- hexagonal gallium(II) sulfide, (0001) in-plane biaxial strain of +2%, no out-of-plane cell relaxation: HSE06@PBE theoretical band gap Eg 2.0 eV [experimental value: unstrained GaS (beta polytype, hexagonal, P63/mmc): band gap 2.59 eV (77 K)]
- WMo3O12, sheet, -2% biaxial strain in its plane: GLLB-SC theoretical band gap Eg 2.7 eV
- ZrNbC (P2/m), on the lattice of TaNbC: DFT-LDA nearest-neighbor distance averaged over all atoms 2.160 Å, mean distance d_avg of the 3 nearest atoms from the Zr site 2.220 Å
- Pb2MnSr (I4/mmm, no. 139): SCAN (remark: not the ground state) net spin moment 1.0 μB/atom
- BiTeCl (bismuth telluride chloride) (P63mc, no. 186): r²SCAN+D3(BJ) enthalpy of formation -0.7 eV per atom [experimental value: formation enthalpy -165.2 kJ/mol, or -0.5709 eV/atom (298 K, from decomposition vapour pressure data)]
- marcasite FeS2 (Pnnm), -1.5% biaxial strain in the (001) plane: DFT (PBE) (remark: without LO-TO splitting) top zone-centre optical mode 474 1/cm [experimental value: unstrained FeS2 (Pnnm): highest zone-centre phonon 455 cm⁻¹ (Raman scattering)]
- AlGa2P2As (P3m1, no. 156): GFN1-xTB (tight binding) lowest optical phonon frequency at Γ (imaginary shown as negative) 56.77 1/cm
- Cd2SeS (Pmn21), +1.5% biaxial strain in the (001) plane, other dimensions held: DFT (PBE) (remark: doubtful) orientationally averaged effective hole mass (harmonic average) 0.219 mₑ
- NbTiSr2O6 (P4/mmm, no. 123): SevenNet-l3i5 (machine-learned potential) atomic volume 13 Å³/atom
- CdPbSTe (R3m, no. 160): revPBE+U effective mass of electrons 0.19 mₑ
- PtNi (R-3m, no. 166), under biaxial strain of +1% in the (0001) plane: DFT (PBE) DOS within ~0.2 eV of EF 1.484 states/eV per atom, avg. Fermi velocity vF 3.194 10⁵ m/s, spin polarisation of the electronic states near the Fermi level -65.57 %, largest local magnetic moment (spin contribution) 0.783 Bohr magnetons, direction-averaged in-plane stress σip (positive for tension) 3.898 GPa [experimental value: unstrained Ni0.5Pt0.5 (alloy, Fm-3m): ordered moment 0.28 μB (for Ni, magnetic diffuse neutron scattering)]
- Bi2Pd4ZrCa (R-3m, no. 166): DFT (PBEsol) lattice constant a 4.768 Å, c-axis length 24.00 Å, ρ 10.28 g cm⁻³, nearest-neighbor distance averaged over all atoms 2.788 Å, shortest Zr–neighbor distance in the first coordination shell 2.666 Å, maximum first-shell Zr–neighbour separation r_max 2.848 Å